DFT results

CuZn2InSe4 (space group I-42m, tetragonal), (110) slab | r²SCAN+rVV10 | surface energy: 0.56 J m-2
In7Te (space group Fm-3m, cubic), (100) slab | r²SCAN+rVV10 | surface energy: 0.47 J m-2
Si3As4 (space group I-42m, tetragonal) | DD-RSH-CAM with spin-orbit coupling | calculated electronic band gap: 0.42 eV
CdI2-type rhodium ditelluride | rev-vdW-DF2 | V/N: 24.2 Å^3/atom [experimental value: RhTe2 (Pa-3): volume 22.27 Å³/atom (diffraction)]